[DFT-r2SCAN] Eu3Ni13B2 (P6/mmm): largest local moment = 6.62 μB, μ0M = 0.85 T, unsigned degree of spin polarisation at EF = 74 %, energetic preference for ferromagnetism over the lowest-lying alternative ordering = -42 meV per magnetic atom
[r2SCAN+U] MnFe3F12 (C2/c): largest local moment = 4.07 μB, μ0M = 0.00 T, energetic preference for ferromagnetism over the lowest-lying alternative ordering = -96 meV per magnetic atom
[r2SCAN+U] CuMnTeO6 (P1): largest local moment = 2.58 μB, μ0M = 0.23 T
[r2SCAN+U] NiSbF8 (C2/m): largest local moment = 1.03 μB, μ0M = 0.09 T, energetic preference for ferromagnetism over the lowest-lying alternative ordering = -0.1 meV per magnetic atom
[DFT-r2SCAN] Rh2FeAl (Fm-3m): largest local moment = 3.44 μB, μ0M = 0.99 T, unsigned degree of spin polarisation at EF = 77 %, energetic preference for ferromagnetism over the lowest-lying alternative ordering = 39 meV per magnetic atom
[DFT-r2SCAN] Co5O8 (F-43m): largest local moment = 2.64 μB, μ0M = 0.46 T, unsigned degree of spin polarisation at EF = 100 %, energetic preference for ferromagnetism over the lowest-lying alternative ordering = 32.3 meV per magnetic atom
[DFT-PBE] Sc5MnSi4 (C2/m): largest local moment = 2.05 μB, μ0M = 0.00 T, unsigned degree of spin polarisation at EF = 0.0 %, energetic preference for ferromagnetism over the lowest-lying alternative ordering = -36 meV per magnetic atom
[r2SCAN+U] NiAlF6 (P4/mmm) (remark: the magnetic order is undecided): largest local moment = 1.12 μB, μ0M = 0.12 T, unsigned degree of spin polarisation at EF = 100 %, energetic preference for ferromagnetism over the lowest-lying alternative ordering = 0.0 meV per magnetic atom
[DFT-PBE] K4MnAsCl3 (P4/nmm): largest local moment = 3.75 μB, μ0M = 0.00 T, energetic preference for ferromagnetism over the lowest-lying alternative ordering = -437 meV per magnetic atom
[r2SCAN+U] manganese tungsten oxide (MnWO4) (I4_1md): largest local moment = 4.06 μB, μ0M = 0.00 T, energetic preference for ferromagnetism over the lowest-lying alternative ordering = -12 meV per magnetic atom; vs experiment: MnWO4 (P2/c): ordered moment = 4.42 μB (for Mn)
[r2SCAN+U] Li17Mn7SeO25 (Cm) (remark: the magnetic order is undecided): largest local moment = 3.10 μB, μ0M = 0.62 T
[DFT-r2SCAN] NiGeO3 (R-3): largest local moment = 1.65 μB, μ0M = 0.00 T, energetic preference for ferromagnetism over the lowest-lying alternative ordering = -4 meV per magnetic atom
[DFT-r2SCAN] HfCo6 (P-6m2): largest local moment = 1.88 μB, μ0M = 1.35 T, unsigned degree of spin polarisation at EF = 41 %, energetic preference for ferromagnetism over the lowest-lying alternative ordering = 98.3 meV per magnetic atom
[DFT-r2SCAN] ZnCoS2 (I-42d): largest local moment = 2.26 μB, μ0M = 0.00 T, energetic preference for ferromagnetism over the lowest-lying alternative ordering = -113 meV per magnetic atom
[DFT-r2SCAN] Sr4FeOS4 (P6_3mc): largest local moment = 2.90 μB, μ0M = 0.00 T, energetic preference for ferromagnetism over the lowest-lying alternative ordering = -10 meV per magnetic atom
[r2SCAN+U] Ba4Mn3MoO12 (R3m) (remark: the magnetic order is undecided): largest local moment = 3.94 μB, μ0M = 0.21 T, energetic preference for ferromagnetism over the lowest-lying alternative ordering = -11 meV per magnetic atom
[r2SCAN+rVV10] CsRbCr2Br6 (Pc): largest local moment = 3.52 μB, μ0M = 0.00 T, energetic preference for ferromagnetism over the lowest-lying alternative ordering = -2.4 meV per magnetic atom
[r2SCAN+D4] Cu3Si2Te2O13 (P-1): largest local moment = 0.68 μB, μ0M = 0.00 T, energetic preference for ferromagnetism over the lowest-lying alternative ordering = -0.6 meV per magnetic atom
[DFT-r2SCAN] MgNi11 (Cmmm): largest local moment = 0.86 μB, μ0M = 0.65 T, unsigned degree of spin polarisation at EF = 70 %, energetic preference for ferromagnetism over the lowest-lying alternative ordering = 70.2 meV per magnetic atom
[DFT-r2SCAN] AgPdF3 (Imma): largest local moment = 1.29 μB, μ0M = 0.00 T, energetic preference for ferromagnetism over the lowest-lying alternative ordering = -193 meV per magnetic atom
[DFT-PBE] BaYMn2O5 (P4/mmm): largest local moment = 3.37 μB, μ0M = 0.00 T, unsigned degree of spin polarisation at EF = 0.0 %, energetic preference for ferromagnetism over the lowest-lying alternative ordering = -168 meV per magnetic atom; vs experiment: BaYMn2O5 (P4/nmm): ordered moment = 3.91 μB (for Mn, powder neutron diffraction), saturation moment per atom = 0.1056 μB (powder, magnetization)
[DFT-r2SCAN] Mn2NbAl (Fm-3m): largest local moment = 3.30 μB, μ0M = 1.01 T, unsigned degree of spin polarisation at EF = 2 %, energetic preference for ferromagnetism over the lowest-lying alternative ordering = 120 meV per magnetic atom
[r2SCAN+U] CoICl (Cc): largest local moment = 2.55 μB, μ0M = 0.00 T, energetic preference for ferromagnetism over the lowest-lying alternative ordering = -25 meV per magnetic atom
[DFT-PBE] BaCaFe4O8 (P-31m): largest local moment = 3.17 μB, μ0M = 0.00 T, energetic preference for ferromagnetism over the lowest-lying alternative ordering = -651 meV per magnetic atom
[DFT-r2SCAN] Li2EuBO4 (I-42m): largest local moment = 6.01 μB, μ0M = 0.95 T, energetic preference for ferromagnetism over the lowest-lying alternative ordering = 6 meV per magnetic atom
[DFT-r2SCAN] copper manganese arsenide (MnCuAs) (P-62m): largest local moment = 4.08 μB, μ0M = 0.00 T, unsigned degree of spin polarisation at EF = 0.0 %, energetic preference for ferromagnetism over the lowest-lying alternative ordering = -227 meV per magnetic atom; vs experiment: MnCuAs (Pnma): ordered moment = 4.3 μB (for Mn, give or take 0.2, at 6 K, by neutron diffraction, on a single crystal of Cu₀.₉₈Mn₀.₉₆As)
[DFT-PBE] Cs3Fe2Ti2O8 (P-4): largest local moment = 3.32 μB, μ0M = 0.00 T, unsigned degree of spin polarisation at EF = 0.0 %, energetic preference for ferromagnetism over the lowest-lying alternative ordering = -4 meV per magnetic atom
[DFT-r2SCAN] Mn2Ge (F-43m): largest local moment = 3.68 μB, μ0M = 0.07 T, unsigned degree of spin polarisation at EF = 33 %
[r2SCAN+U] FeMoO4Br (P4/nmm): largest local moment = 3.90 μB, μ0M = 0.00 T, energetic preference for ferromagnetism over the lowest-lying alternative ordering = -14 meV per magnetic atom
[DFT-r2SCAN] LiFeNi2 (Fm-3m): largest local moment = 3.18 μB, μ0M = 1.23 T, unsigned degree of spin polarisation at EF = 50 %, energetic preference for ferromagnetism over the lowest-lying alternative ordering = 121 meV per magnetic atom
[DFT-r2SCAN] Co3SiH (I4/mcm) (remark: the magnetic order is undecided): largest local moment = 0.93 μB, μ0M = 0.57 T, unsigned degree of spin polarisation at EF = 49 %, energetic preference for ferromagnetism over the lowest-lying alternative ordering = 4 meV per magnetic atom
[DFT-r2SCAN] FeNi2Pd (I4/mmm): largest local moment = 3.25 μB, μ0M = 1.15 T, unsigned degree of spin polarisation at EF = 66 %, energetic preference for ferromagnetism over the lowest-lying alternative ordering = 113 meV per magnetic atom